When WMoCuAl$_{5}$ [P4/mmm] (+0.8% equibiaxial strain in (001)) is calculated with PW91 (remark: doubtful), the average DOS within approximately ±0.2 eV of the Fermi level is 0.132 states/eV per atom.
We ran LDA on D022 Mn$_{3}$Ga [I4/mmm] and found that its average DOS within approximately ±0.2 eV of the Fermi level is 1.250 states/eV per atom, its mean Fermi speed is 2.203 10⁵ m/s, its spin polarization near E$_{F}$ is -14.92 % and its maximum site-projected spin moment is 1.669 Bohr magnetons. Experimentally, Mn3Ga (I4/mmm) has an ordered moment of 3 μB (powder, for Mn, neutron diffraction).
We ran WC on BaLaFe2O6 [Fm-3m] (-3% uniaxial strain along [111], other dimensions held) and found that its average DOS within approximately ±0.2 eV of the Fermi level is 0.315 states/eV per atom, its spin polarization near E$_{F}$ is -45.02 % and its maximum site-projected spin moment is 2.789 Bohr magnetons.
We ran PBE+D3 on Au4Ge3 [R-3m] (remark: doubtful: it relaxed to a cell whose proportions differ from the given one's by over 8%) and found that its average DOS within approximately ±0.2 eV of the Fermi level is 0.399 states/eV per atom.
When PbVN$_{2}$ [R$\bar{3}$m] is calculated with WC (remark: doubtful), the average DOS within approximately ±0.2 eV of the Fermi level is 0.329 states/eV per atom.
We ran PBEsol on Nd$_{2}$NiO$_{4}$ [I4/mmm] (biaxially strained by +2% in the (110) plane, cell otherwise fixed) and found that its average DOS within approximately ±0.2 eV of the Fermi level is 1.897 states/eV per atom, its spin polarization near E$_{F}$ is 89.17 %, its maximum site-projected spin moment is 2.692 Bohr magnetons, its E$_{strained}$ − E$_{unstrained}$ is 11.25 meV/atom and its average of the two in-plane principal stresses (tension taken as positive) is 6.845 GPa. When unstrained Nd2NiO4 (low-temperature tetragonal (LTT) Ruddlesden-Popper, P42/ncm) is measured, the ordered moment is 3.2 μB (powder, for Nd, 1.5 K, earlier experiment).
When Cr3Si-type V$_{3}$Ge is calculated with optB88-vdW, the average DOS within approximately ±0.2 eV of the Fermi level is 1.458 states/eV per atom.
We ran PBEsol on EuGe$_{2}$ [P$\bar{3}$m1] (remark: doubtful) and found that its average DOS within approximately ±0.2 eV of the Fermi level is 0.539 states/eV per atom and its spin polarization near E$_{F}$ is 63.24 %.